Computed values

With LDA, we obtain for BaAg2As2 (I4/mmm) (at 2 GPa) a V/N of 21 Å³ per atom. In experiments on BaAg2As2 (I4/mmm) at ambient pressure, the volume is 23.02 Å³/atom (295 K, diffraction). With r²SCAN, we obtain for Ni3AuO (Pm-3m) a V/N of 11 Å³ per atom. Calculations on IrMn7 (Fm-3m, #225) (-1% [001] uniaxial strain) with MACE-MPA-0 (machine-learned potential) yield a V/N of 12 Å³ per atom. Calculations on HfTiSe4 (C2/m, #12) with rev-vdW-DF2 yield a V/N of 23 Å³ per atom. Calculations on RhNi2Cu2Al5 (P4mm, #99) ((001) plane strained biaxially by -0.5%) with r²SCAN yield a V/N of 12 Å³ per atom. With HSE06, we obtain for NbFeAs (P-62m, #189) (remark: not the ground state; doubtful: it relaxed to a cell whose proportions differ from the given one's by over 8%) a V/N of 15 Å³ per atom. Calculations on CClN (I4mm) with PET-OMat-S+D3(BJ) (machine-learned potential) yield a V/N of 25 Å³ per atom. Experimentally, CClN (Pmmn) has a volume of 21.63 Å³/atom (diffraction). With GGA-PBEsol, we obtain for BaPtTeO6 (P312, #149) a V/N of 15 Å³ per atom. With GGA-PBEsol, we obtain for Ru2CuAl6 (C2/m) a V/N of 14 Å³ per atom. With PET-OMAD-S (machine-learned potential), we obtain for Hf3Ge2 (P4/mbm, #127) (under 7.5 GPa pressure) a V/N of 17 Å³ per atom. Calculations on MnPtTe (R3m, #160) with r²SCAN yield a V/N of 21 Å³ per atom. Calculations on Ca3Ti2O7 (I4/mmm, #139) with PET-MAD-S 1.6 (machine-learned potential) yield a V/N of 12 Å³ per atom. Calculations on RbK4CuBi2 (R-3m, #166) with PBEsol+D3 yield a V/N of 36 Å³ per atom. Calculations on Sn3Se4 (C2/m) with GGA-PBEsol yield a V/N of 27 Å³ per atom. With r²SCAN, we obtain for Mg3Pt2In2 (R-3m, #166) a V/N of 19 Å³ per atom. With WC, we obtain for CaFeNiSi2 (I-4m2, #119) ((001) plane strained biaxially by -2%) a V/N of 14 Å³ per atom.